Pd8Sb3 (R-3c): calculated and measured properties

### Volume
| source | value | notes |
|---|---|---|
| DFT-r2SCAN | 16.73 Å³/atom | calculated |
| experiment | 16.37 Å³/atom | diffraction |